First-principles data

Measurements on TiS (P63/mmc) find a volume of 15.18 Å³/atom (diffraction). With LDA, we obtain for NiAs-type TiS a cell volume per atom of 14 A^3/atom.

Calculations on tetragonal Nb2Te in P4/nmm with r2SCAN+D4 yield a mass per unit volume of 7.96 g/cc, an E_compound − E_competing phases of 5 meV/atom and an electronic DOS g(EF) of 0.75 per eV per atom.

Calculations on cubic SnS2 in Pa-3 with r2SCAN+rVV10 yield a magnetic moment per atom of 0.0 μB per atom.

With HSE06, on the structure from r2SCAN+rVV10, of the electrons alone, at long wavelengths, we obtain for tetragonal Mg4MnS5 in I-4 an optical birefringence of 0.001 and an optical refractive index of 1.986.

With r²SCAN, we obtain for orthorhombic Sr7SiN6 in Pbcn an enthalpy of formation of -0.9 eV/atom.

Calculations on orthorhombic Hg2ZnSe3 in Imm2 with r²SCAN yield a calculated band gap of 0.0 eV.

With r2SCAN+rVV10, we obtain for the (312) surface of In4Se in I4/m a work function φ of 4.1 eV.

With r²SCAN, we obtain for Sc(OH)3 in R-3 a modulus of rigidity (G) of 52 GPa and an elastic modulus (E) of 127 GPa.

With r²SCAN, we obtain for the orthorhombic Tl2Cu2SnTe4 (0 0 1) surface in Ibam a surface energy γ of 0.2 J/m^2.

Calculations on bct Fe3B with r2SCAN+DMFT at 600 K with a fixed double counting, paramagnetic, from the conductivity under 0.5 eV yield a DMFT plasma energy from the partial conductivity sum rule with a cutoff of 0.5 eV of 4.99 eV.

With self-consistent phonons (a learned potential corrected by r2SCAN, on DFT's structure as the potential relaxed it when warm), we obtain for monoclinic Sc2Tc3Si4 in P21/c (temperature: 300) a minimum static SCPH frequency in the supercell at 300 K with a machine-learned potential corrected to r2SCAN of 54 cm⁻¹, a static-limit frequency of the lowest-lying mode that doubles the unit cell, from SCPH at 300 K with a machine-learned potential corrected to the r2SCAN level of 56 cm⁻¹, a static frequency of the lowest-lying zone-centre optic mode at 300 K by SCPH with an interatomic potential corrected to the r2SCAN level of 54 cm⁻¹, a σ^A (300 K, SCPH, r²SCAN-corrected MLIP, incl. zero-point motion) of 0.17, a mean atomic volume at 300 K by SCPH with an r²SCAN-corrected machine-learned force field of 15.04 A^3/atom and a vibrational free energy at 300 K from SCPH with an r2SCAN-corrected potential of 14.9 meV/atom.

With phonons at Γ and the response to a field (r2SCAN), we obtain for trigonal MgCd7O8 in P3m1 a relative permittivity εr (static, AMSET input) of 10.5 and an effective polar-optical-phonon (POP) energy of 57 meV.

When BaCu9Ge4 (I4/mcm) is measured, the volume is 14.91 Å³/atom (diffraction). Calculations on tetragonal BaCu9Ge4 in I4/mcm with r²SCAN yield a cell volume per atom of 15 A^3/atom.

Calculations on Pt2SnBi3 in R-3 with r2SCAN+rVV10 yield a modulus of rigidity (G) of 28 GPa and an elastic modulus (E) of 76 GPa.

As measured, Ca2MgSi2O7 (P-421m) has an optical gap of 7.0 eV (roughly, between 10 K and room temperature, from the excitation spectra of Eu²⁺). With DD-RSH-CAM, we obtain for melilite-type Ca2MgSi2O7 a calculated band gap of 8.6 eV.

With Boltzmann equation in the hybrid HSE06, we obtain for SnVO4 in Cmmm (remark: without scattering by spins) a max-to-min anisotropy ratio of the phonon thermal conductivity at 300 K from HSE06 BTE calculations of 1.83, a lattice thermal conductivity along the least conductive direction at 300 K (BTE, HSE06) of 13.15 W m⁻¹ K⁻¹, a direction-averaged lattice thermal conductivity κ_lat at 300 K from the HSE06 phonon BTE of 18.60 W m⁻¹ K⁻¹ and an average lattice thermal conductivity at 300 K for a grain size of 50 nm (HSE06) of 10.9 W m⁻¹ K⁻¹.